{"formula": "tetragonal BeLiAs(100) surface", "sg": "P4/nmm", "case": "5.6 Å thick film", "xc": "SCAN", "electron affinity (EA) [eV]": 3.71}
{"formula": "CuPt-ordered Ga2PAs", "sg": "R3m", "case": "(11-20) surface, 9.7 Å film", "xc": "LDA", "calculated bandgap [eV]": 0.70, "lab value": "bulk Ga2PAs (alloy, F-43m): band gap = 2.0 eV (300 K)"}
{"formula": "FeCoPtNi", "sg": "Pmmm", "case": "Zn substituting for Co, 25% Zn", "xc": "LDA", "D(E) averaged from about 0.4 eV below to about 0.4 eV above E_F [states/eV per atom]": 0.856, "near-E_F spin polarization [%]": -41.61, "net spin magnetic moment per cell [μ_B]": 19.88, "largest local magnetic moment (spin contribution) [μ_B]": 2.856}
{"formula": "thortveitite-type indium disilicate", "xc": "HSE06@PBE", "calculated bandgap [eV]": 4.77}
{"formula": "CdO", "sg": "F-43m", "case": "(110) surface, 10.8 Å film", "xc": "PBE", "remark": "doubtful: it includes the strain energy of another functional's geometry", "surface energy σ [J m-2]": 0.71, "lab value": "CdO (Fm-3m): mean surface energy = 0.5 J/m² (rough surface enthalpy from heat of dissolution of powder, heat of solution calorimetry)"}
{"formula": "GeC3", "sg": "P-4m2", "xc": "PBE", "remark": "doubtful: the cell and its end members may not have kept one structure", "mixing energy relative to C and Ge in the Fd-3m structure [meV per atom]": 834.3}
{"formula": "monoclinic PdPtSi(010) surface", "sg": "C2/m", "case": "7.9 Å thick film", "xc": "r2SCAN", "remark": "doubtful: it includes the strain energy of another functional's geometry", "surface energy σ [J m-2]": 1.50}
{"formula": "rhombohedral BiSbSe₃", "sg": "R3m", "xc": "r2SCAN+D3(BJ)", "remark": "doubtful: it includes the strain energy of another functional's geometry", "heat of formation [eV atom⁻¹]": -0.35}
{"formula": "Mo6AlPt", "sg": "Pm-3", "xc": "EAM (force field)", "bulk modulus K [GPa]": 231}
{"formula": "hexagonal MoTiN₂(11-20) surface", "sg": "P-6m2", "case": "4.3 Å thick film", "xc": "PBEsol", "vacuum work function [eV]": 3.98}
{"formula": "InGaO3", "sg": "R3c", "case": "Si substituting for Ga, 1 in 8", "xc": "PBEsol", "substitution energy [eV]": -1.09}
{"formula": "zinc-blende mercury selenide(110) surface", "sg": "F-43m", "case": "8.7 Å thick film", "xc": "LDA", "ionization potential (IP) [eV]": 5.55, "lab value": "HgSe (F-43m): ionisation energy = 5.8 eV (photoelectric threshold)"}
{"formula": "orthorhombic NiTiGeSi(100) surface", "sg": "Pmn2₁", "case": "7.7 Å thick film", "xc": "BLYP", "remark": "doubtful: it includes the strain energy of another functional's geometry", "surface energy σ [J m-2]": 0.65}
{"formula": "Mo2SeTe3", "sg": "P3m1", "case": "neutral Se vacancy, 24-atom cell, from the pure elements", "xc": "rev-vdW-DF2", "defect formation energy [eV]": 3.43}
{"formula": "SnSeS", "case": "two-dimensional crystal", "xc": "PBE", "ionization potential (IP) [eV]": 6.07}
{"formula": "triclinic Ga₂W₉Si₁₆", "sg": "P1", "case": "large pair separation", "xc": "PBE", "remark": "doubtful", "energy change ΔE on forming the pair from isolated defects [eV]": 0.146}
{"formula": "triclinic TeSe₅", "sg": "P1", "case": "phosphorus on the selenium site (site 1 of 5), 1 in every 25 substituted", "xc": "PBE", "substitution energy [eV]": 0.65}
{"formula": "hexagonal Co₃Ge₂(11-20) surface", "sg": "P-6m2", "case": "3.9 Å thick film", "xc": "SevenNet-0 (machine-learned potential)", "surface energy σ [J m-2]": 1.13}
{"formula": "YRu3B2", "sg": "P6/mmm", "case": "P substituting for B, 25% P", "xc": "PBEsol", "D(E) averaged from about 0.4 eV below to about 0.4 eV above E_F [states/eV per atom]": 0.543}
{"formula": "molybdenum (Mo)", "case": "(110)-oriented surface, 13.4 Å thick film", "xc": "PET-OMat-S (machine-learned potential)", "surface energy σ [J m-2]": 2.78, "lab value": "Mo (Im-3m): mean surface energy = 2.6 J/m²"}
{"formula": "CsRbSr2Cl6", "sg": "Amm2", "xc": "HSE06", "calculated bandgap [eV]": 6.54}
{"formula": "rhombohedral AlBAsSb", "sg": "R3m", "case": "neutral vacant arsenic site, supercell of 28 atoms", "xc": "vdW-DF-C09", "calculated widest DOS gap near the Fermi level E_F [eV]": 0.487, "calculated electronic gap between occupied and empty levels [eV]": 0.000}
{"formula": "monoclinic Pb₃Se₂Te(010) surface", "sg": "P2₁/m", "case": "4.4 Å thick film", "xc": "PBEsol", "ionization potential (IP) [eV]": 4.79}
{"formula": "trigonal AlBN₂", "sg": "P3m1", "xc": "r2SCAN", "lattice parameter a [angstrom]": 2.841, "c [angstrom]": 18.67}
{"formula": "trigonal AlInN₂(11-20) surface", "sg": "P3m1", "case": "6.6 Å thick film", "xc": "LDA", "ionization potential (IP) [eV]": 5.69}
{"formula": "tetragonal PdCo₂Fe(110) surface", "sg": "P4mm", "case": "3.7 Å thick film", "xc": "PBE", "surface energy σ [J m-2]": 1.96}
{"formula": "MgFeB4", "sg": "P6/mmm", "xc": "PBEsol", "D(E) averaged from about 0.2 eV below to about 0.2 eV above E_F [states/eV per atom]": 0.464, "near-E_F spin polarization [%]": -2.90, "largest local magnetic moment (spin contribution) [μ_B]": 1.921}
{"formula": "rock-salt scandium phosphide", "xc": "r2SCAN", "lattice parameter a [angstrom]": 5.326, "lab value": "a = 5.312 Å (NaCl type)"}
{"formula": "alpha-PbO", "sg": "P4/nmm", "case": "sheet, 4 layers", "xc": "HSE06@PBE", "electron affinity (EA) [eV]": 2.56}
{"formula": "Ga2TeSe", "sg": "P3m1", "case": "sheet, 4 layers", "xc": "PBE+D3(BJ)", "cleavage energy [J m-2]": 0.34}
{"formula": "GeSiO4", "sg": "P321", "xc": "HSE06", "calculated bandgap [eV]": 5.60}
{"formula": "gallium selenide (GaSe)", "case": "neutral gallium-on-selenium antisite defect in a sheet, supercell of 36 atoms", "xc": "PBEsol+D3(BJ)", "remark": "doubtful", "vacuum work function [eV]": 4.84}